Calculated properties

Compound	Space group	System	experimental value	Functional	Remark	Top optical phonon [cm⁻¹]
Cu2NbTiSi4	P4mm, no. 99	-	-	DFT (PBEsol)	without LO-TO splitting	385
In2Hf2N	R-3m, no. 166	at 8 GPa	-	r2SCAN meta-GGA	without LO-TO splitting	564
AlZn2MgCa	I-4m2, no. 119	+0.75% biaxial strain in the (001) plane	-	r2SCAN meta-GGA	without LO-TO splitting	267
ordered Mg0.4Cd0.6Se	I-4m2, no. 119	-	-	DFT (PBEsol)	without LO-TO splitting	311
GeSi5C5Sn	P3m1, no. 156	at 10 GPa	-	DFT (PBEsol)	without LO-TO splitting	922
TiNaSe2	I-4m2, no. 119	-	-	r2SCAN meta-GGA	without LO-TO splitting	321
LaZrAg2Sb2	P-3m1	-	-	HSE06 hybrid DFT	without LO-TO splitting	183
SnPbSi	P3m1	on the lattice of SnGeSi	-	r2SCAN meta-GGA	without LO-TO splitting	524
Al2Ga2SbAs3	Pmm2	+0.75% biaxial strain in the (001) plane	-	HSE06 hybrid DFT	without LO-TO splitting	375
CdLiPTe4	I-4, no. 82	-2.4% uniaxial strain along [110]	-	r2SCAN meta-GGA	without LO-TO splitting	354
CsLiMnTe2	I-4m2	-0.8% biaxial strain in the (001) plane	-	SevenNet-0 (machine-learned potential)	not the ground state; without LO-TO splitting	262
Al3Cu4Ag	P3m1, no. 156	-	-	DFT (PBEsol)	without LO-TO splitting	319
AlCuNiSc	F-43m, no. 216	-	-	r2SCAN meta-GGA	without LO-TO splitting	303
SnO2	I4/m, no. 87	on the lattice of PbO2	unstrained SnO2 (rutile, P42/mnm): highest zone-centre phonon 777 cm⁻¹ (single crystal, B2g mode)	DFT (PBEsol)	without LO-TO splitting	579
CaTa2O6	P4/mmm	-	-	MACE-MPA-0 (machine-learned potential)	without LO-TO splitting	928
cubic Al3Ti	-	+1% uniaxial strain along [110], other dimensions held	-	HSE06 hybrid DFT	without LO-TO splitting	350
NbS2Br2	P-1, no. 2	-	-	SevenNet-l3i5+D3(BJ) (machine-learned potential)	without LO-TO splitting	580
Zr4AuGe	I422	-	-	PET-OMAD-S (machine-learned potential)	without LO-TO splitting	227
double perovskite ScBa2SbO6	-	-	-	N12	without LO-TO splitting	760
zinc-blende InP	F-43m	-1% biaxial strain in the (110) plane	unstrained InP (zinc blende (B3), F-43m): highest zone-centre phonon 306.9 cm⁻¹ (confocal micro-Raman)	GFN1-xTB (tight binding)	without LO-TO splitting	341
Ga3AsSb2	Cmc21	-	-	r2SCAN meta-GGA	without LO-TO splitting	253
Ni5Ti	Cmmm, no. 65	-1% uniaxial strain along [001]	-	HSE06 hybrid DFT	without LO-TO splitting	277
AuRbF6	R-3m, no. 166	on the lattice of CsAuF6	-	CAM-B3LYP	without LO-TO splitting	642
PdLaBa2O6	Fm-3m, no. 225	-	-	MACE-MPA-0 (machine-learned potential)	without LO-TO splitting	603